DFT results

* NbW (space group #221), (1,1) superlattice: PBE atomic volume 17.1 Å³ per atom
* 1T-palladium ditelluride: PBEsol phonon contribution to the basal-plane electrical resistivity at room temperature 16.76 μΩ·cm, phonon-induced electrical resistivity in the c direction at room temperature 20.56 μΩ·cm, electron-phonon mass enhancement parameter λ 0.534, electronic mean free path at room temperature 8.124 nm [expt.: resistivity = 24 μΩ cm (hexagonal layered P-3m1, single crystal, in the basal plane, 300 K, four-probe electrical resistivity), resistivity = 60 μΩ cm (CdI2 type, ceramic, 300 K, electrical resistivity), electron–phonon coupling constant = 0.59 (polycrystal, by McMillan's formula, McMillan formula with mu* = 0.13)]
* BaSrNBr (space group #10): PBEsol S-wave velocity of the polycrystalline material 2.148 km/s, Debye temperature from elastic constants 239.8 K
* rock-salt cesium fluoride (space group #225): PET-OMAD-S (machine-learned potential) G_VRH 11.07 GPa, VRH Young's modulus 29.07 GPa, elastic stiffness constant C11 47.88 GPa, elastic stiffness constant C12 14.83 GPa, elastic stiffness constant C44 8.42 GPa, highest zone-center phonon frequency of the computed cell 141.9 cm^-1 [expt.: shear modulus = 9.61 GPa (NaCl structure, polycrystal, 298 K, Voigt-Reuss-Hill average of single-crystal constants, from single-crystal elastic constants), Young's modulus = 25.41 GPa (NaCl structure, polycrystal, 298 K, Voigt-Reuss-Hill average of single-crystal constants, from single-crystal elastic constants), C11 = 44.06 GPa (NaCl structure, single crystal, 298 K, adiabatic, ultrasonic), C12 = 13.8 GPa (NaCl structure, single crystal, 298 K, adiabatic, ultrasonic), C44 = 8 GPa (rocksalt, 298 K, room-temperature data)]
* Pt2Cu (space group #164): LDA atomic volume 13.6 Å³ per atom
* stishovite (SiO2) (space group P42/mnm), at 16 GPa: PET-OMAD-S (machine-learned potential) (remark: without LO-TO splitting) top zone-centre optical mode 976 cm^-1 [expt.: SiO2 (rutile (stishovite), P42/mnm) at ambient pressure: highest zone-centre phonon = 967 cm⁻¹ (Raman scattering)]
* alpha-magnesium hydride (space group #136), at p = 2.5 GPa: HSE06@PBE computed bandgap 4.85 eV
* α-Zr2N2S, at p = 8 GPa: PET-OMAD-S (machine-learned potential) atomic volume 13.6 Å³ per atom [expt.: Zr2N2S (P-3m1) at ambient pressure: volume = 14.43 Å³/atom (diffraction)]
* hafnium diboride (HfB2) (space group #191), cell parameters taken from AlB2: PBEsol ρ0 × λ (∥ c) 23.04 10⁻¹⁶ Ω m²
* CsCl-type CuSc: r²SCAN elastic stiffness constant C44 50.18 GPa, intraband plasma frequency ωp (isotropic average) 5.532 eV, orientationally averaged ρλ figure of merit 9.389 10⁻¹⁶ Ω m², Poisson's ratio (Voigt–Reuss–Hill average) 0.305, polycrystalline longitudinal sound velocity 5.369 km/s, S-wave velocity of the polycrystalline material 2.844 km/s
* Ca4Se3O (space group #221): LDA S-wave velocity of the polycrystalline material 3.306 km/s, Debye temperature from elastic constants 389.0 K
* sodium (Na) (space group #229): LDA bulk modulus K 9 GPa [expt.: bulk modulus = 6.5 GPa]
* MgZnSSe (space group P3m1): GW (G0W0@PBE) computed minimum direct band gap 3.104 eV
* rock-salt lead selenide, -2% axial strain in the [001] direction: PET-MAD-S 1.6 (machine-learned potential) atomic volume 29.1 Å³ per atom [expt.: unstrained PbSe (Fm-3m): volume = 28.45 Å³/atom (120 K, diffraction)]
* Na4H3I (space group #221): LDA S-wave velocity of the polycrystalline material 2.510 km/s, Debye temperature from elastic constants 299.5 K
* TiMoGe (space group #156): PET-OMat-S (machine-learned potential) elastic stiffness constant C44 31.73 GPa, Poisson's ratio (Voigt–Reuss–Hill average) 0.394, polycrystalline longitudinal sound velocity 4.688 km/s, S-wave velocity of the polycrystalline material 1.960 km/s, Debye temperature from elastic constants 257.9 K
* rock-salt calcium oxide, uniaxial strain ∥ [001]: +3%, transverse dimensions constant: PBEsol strain energy per atom 7.551 meV atom⁻¹, uniaxial normal stress (compression negative) 5.665 GPa
* Pt (space group Fm-3m), -1.5% biaxial strain in the (001) plane: PBEsol atomic volume 14.9 Å³ per atom [expt.: unstrained Pt (Fm-3m): volume = 15.09 Å³/atom (diffraction)]
* bcc molybdenum: PBEsol D_calc 10.38 g/cm³, mean distance to the closest neighbouring atom 2.712 angstrom, length of lattice vector a 3.132 angstrom, average Mo-site bond length (8 nearest neighbors) 2.712 angstrom [expt.: density = 10.1 g/cm³ (298 K, rounded value), a = 3.15 Å]
* rock-salt niobium carbide, +1.2% axial strain in the [110] direction: PBEsol electrical resistivity at 300 K 18.7 μΩ·cm [expt.: unstrained NbC (Fm-3m): resistivity = 20 μΩ cm]
* body-centered cubic tantalum: PBEsol electrical resistivity at 300 K 12.5 μΩ·cm [expt.: resistivity = 12.6 μΩ cm (273 K)]
* TaLuS2 (space group P-6m2): HSEsol (remark: doubtful: the step to a band edge, which was taken from another method's bands, may not hold here) computed bandgap 0.00 eV
* Sc2InYN4 (space group #65): PET-OMat-S (machine-learned potential) G_VRH 107.9 GPa, VRH Young's modulus 266.4 GPa, Poisson's ratio (Voigt–Reuss–Hill average) 0.235, polycrystalline longitudinal sound velocity 7.393 km/s, S-wave velocity of the polycrystalline material 4.351 km/s, Debye temperature from elastic constants 614.7 K
* zinc-blende SiGe (space group F-43m), +0.5% biaxial strain in the (001) plane: GFN1-xTB (tight binding) strain energy per atom 0.424 meV atom⁻¹, average in-plane normal stress (+ tensile, − compressive) 0.572 GPa